Computed values

| compound | symmetry | functional | remark | computed Eg [eV] | experimental value |
|---|---|---|---|---|---|
| AgAlBe2MgTe5 | No. 1 | DD-RSH-CAM with spin-orbit coupling | - | 2.8 | - |
| AgLuMgTe3 | No. 156 | r²SCAN | - | 1.4 | - |
| Hg2SnSe4 | P212121 | HSE | - | 0.9 | - |
| TmCuZnS3 | R3m | HSE | 4f levels left out | 1.9 | - |
| AlMoP | No. 43 | HSE | - | 0.0 | - |
| CrLu2O12Th3 | No. 67 | HSE | - | 3.4 | - |
| AgAsCuP3 | No. 2 | r2SCAN+rVV10 | - | 0.6 | - |
| Bi2Se4Sn | No. 166 | HSE06+D3 | - | 0.5 | - |
| CdCl4O2Tm2 | No. 164 | HSE | 4f levels left out | 5.5 | - |
| AlHSe | P42/mmc | r²SCAN | - | 1.8 | - |
| As2GeRa | No. 15 | HSE06+D3 | - | 1.2 | - |
| B16Cs2F24N16Si3Sn5 | No. 1 | HSE | - | 5.3 | - |
| BaO9Ti4 | No. 59 | DD-RSH-CAM with spin-orbit coupling | - | 5.6 | band gap = 3.7 eV |
| Ba4P4Pt3Si16 | No. 218 | HSE | - | 0.6 | - |
| Ca2GeO4 | Pnma | DD-RSH-CAM with spin-orbit coupling | - | 7.6 | - |
| Ag2Mg5Sb4 | No. 121 | r²SCAN | - | 0.8 | - |
| AgAsSe2 | No. 148 | HSE | - | 1.7 | AgAsSe2 (rocksalt (B1), Fm-3m): band gap = 0.9 eV |
| GeP2Zn | No. 33 | HSE | - | 1.8 | GeP2Zn (I-42d): band gap = 2.2 eV |
| CdSc2O4 | Pnma | HSEsol | - | 4.4 | - |
| Ca2Nb2O7 | No. 9 | r2SCANh | - | 2.9 | Ca2Nb2O7 (phase not stated): band gap = 4.3 eV (powder) |
| CaGeN3NaSr | No. 12 | r²SCAN | - | 2.3 | - |
| MoS3Se3SnTa2 | No. 2 | HSE | - | 0.9 | - |
| IRaSi | No. 82 | r²SCAN | - | 1.2 | - |
| Ag2GeHg5S8 | No. 119 | G0W0 with spin-orbit coupling | - | 0.5 | - |
| CuO8Ta3 | No. 2 | HSE | - | 2.0 | - |
| FeS2Tl | No. 12 | HSE | - | 2.3 | - |
| BGaO3 | No. 63 | DD-RSH-CAM with spin-orbit coupling | - | 7.3 | - |
| AsC6Sc | No. 186 | TASK | - | 3.1 | - |
| X2-Y2SiO5 | C2/c | HSE | - | 6.5 | optical gap = 6.69 eV (8 K) |
| CuMg3RbTe4 | No. 6 | HSEsol | - | 2.5 | - |
| Cs4InPb8Rb | No. 166 | r2SCAN+rVV10 | - | 0.6 | - |
| MgCo6Ge2Si4 | P6/mmm | GGA-PBEsol | - | 0.0 | - |